Computed values

Compound & Space group & Case & Functional & Volume [Å^3/atom] & experimental value \\
\hline
orthorhombic molybdenum diphosphide (MoP$_{2}$) & No. 36 & - & rSCAN & 15 & - \\
tetragonal Ga$_{3}$AlP$_{2}$As$_{2}$ & No. 115 & - & DFT-PBEsol & 21 & - \\
orthorhombic AlGa$_{2}$N$_{3}$ & No. 36 & - & WC & 11 & - \\
Cs2LiVO4 & Cmc21 & -2% biaxial strain in the (001) plane & DFT-PBEsol & 18 & unstrained Cs2LiVO4 (Cmc21): volume = 19.02 Å³/atom (diffraction) \\